First-principles data

Task: estimate the PBE result for LaRu3Si2 in P6/mmm (-3% uniaxial strain along [0001]).
Answer: lowest optical phonon at the zone centre (negative if imaginary) 55.90 cm⁻¹

Q: What does r²SCAN+rVV10 give for cubic Au2RbCs in Fm-3m, no. 225?
A: The shear modulus (Hill average) is 8.83 GPa, the Young's modulus (Hill average) is 22.65 GPa, the elastic constant C11 is 25.35 GPa, the elastic constant C12 is 13.45 GPa and the elastic constant C44 is 11.50 GPa.

Task: estimate the MACE-MPA-0 (machine-learned potential) result for Mg6SnO7 in R-3m.
Answer: lowest optical phonon at the zone centre (negative if imaginary) -69.46 cm⁻¹

Task: estimate the RPBE result for rhombohedral B2NP in R3m, no. 160.
Answer: lowest optical phonon at the zone centre (negative if imaginary) 301.8 cm⁻¹

Q: What does r2SCAN give for monoclinic Sn5GeSi10 in P2, no. 3 (under biaxial strain of +1% in the (100) plane)?
A: The energy relative to the unstrained cell is 1.885 meV/atom and the mean in-plane stress, positive in tension is 1.271 GPa.

Task: estimate the HSE06@PBE result for PbHfO3 in Pbam (+1% uniaxial strain along [010], other dimensions held).
Answer: calculated band gap 3.75 eV
Measurements on unstrained PbHfO3 (perovskite, Pbam) find a band gap of 3.4 eV (optical measurement).

Q: What does HSE06@PBE give for rhombohedral CdK2Se2O6 in R-3m, no. 166 (in the Rb2CdSe2O6 lattice)?
A: The calculated band gap is 5.25 eV.
Experimentally, unstrained CdK2Se2O6 (R-3m) has a band gap of 4.77 eV (powder, UV-vis diffuse reflectance).

Task: estimate the rSCAN result for trigonal Zn2HgSeTe2 in P3m1, no. 156 (remark: doubtful: it includes the strain energy of another functional's geometry).
Answer: energy of formation -0.48 eV per atom

Task: estimate the SevenNet-0 (machine-learned potential) result for AsSbO4 in Pnna.
Answer: volume 13.1 Å³ per atom
Experiment gives AsSbO4 (P21/m) a volume of 14.65 Å³/atom (diffraction).

Task: estimate the PBE result for monoclinic SnSiO4 in P2, no. 3.
Answer: mean electron mass 0.49 electron masses

Task: estimate the LDA result for zinc-blende AlAs in F-43m.
Answer: volume 22.5 Å³ per atom
In experiments on it, the volume is 22.67 Å³/atom (diffraction).

Q: What does r²SCAN+rVV10 give for CdCl2-type cobalt(II) chloride in R-3m, no. 166 (uniaxial [11-20] strain of -0.8%)?
A: The net moment is 1.00 μB per atom.

Task: estimate the revPBE result for rutile niobium dioxide in P4_2/mnm, no. 136.
Answer: volume 12.1 Å³ per atom
As measured, NbO2 (I41/a) has a volume of 11.68 Å³/atom (diffraction).

Q: What does HSE06@PBE give for rhombohedral AlGaO3 in R-3, no. 148 (uniaxial [0001] strain of +1.2%)?
A: The calculated smallest direct gap is 5.513 eV.
In the lab, AlGaO3 (alloy, R-3c) shows a band gap of 6.45 eV (film, XPS energy-loss onset).

Q: What does PET-OMat-S (machine-learned potential) give for tetragonal GeSiS4 in I-4, no. 82 (uniaxial [001] strain of -1.5%)?
A: The energy relative to the unstrained cell is 0.274 meV/atom and the uniaxial stress, positive in tension is -0.261 GPa.

Q: What does PBE give for orthorhombic hafnia (HfO2) in Pca2_1, no. 29?
A: The volume is 11.2 Å³ per atom.
In experiments on HfO2 (P21/c), the volume is 11.53 Å³/atom (diffraction).

Q: What does r2SCAN give for monoclinic ZnMgO2 in Cm, no. 8 (P = 4 GPa)?
A: The lattice constant a is 11.59 Å, the lattice constant b is 3.240 Å, the lattice constant c is 5.569 Å, the density is 4.393 g/cm³, the mean distance to the nearest neighbour is 1.947 Å and the shortest distance from Mg to its first shell of neighbours is 1.940 Å.

Q: What does PBE give for Na3VAs2 in Ibam?
A: The volume is 23.6 Å³ per atom.

Task: estimate the PBEsol result for trigonal AuBO2 in P3m1, no. 156.
Answer: volume 9.7 Å³ per atom

Q: What does r2SCAN give for orthorhombic Mn2Ti2SrO9 in Pmmn, no. 59?
A: The largest spin moment on one atom is 2.880 μB.

Task: estimate the MACE-MPA-0 (machine-learned potential) result for PbSn4SeTe4 in I4/mmm (+2% biaxial strain in the (001) plane).
Answer: volume 33.4 Å³ per atom

Task: estimate the PW91 result for rhombohedral Cr3VSi4 in R3, no. 146 (under biaxial strain of +0.8% in the (0001) plane).
Answer: calculated band gap 0.00 eV

Task: estimate the PBE result for TiSiC2 in P63mc (+1.6% biaxial strain in the (11-20) plane, other dimensions held).
Answer: hole mass (harmonic mean over directions) 1.571 m_e, energy relative to the unstrained cell 7.878 meV/atom and mean in-plane stress, positive in tension 6.564 GPa

Task: estimate the BLYP result for hexagonal RuZrC in P-62m, no. 189 (remark: without LO-TO splitting).
Answer: top optical phonon 366 cm⁻¹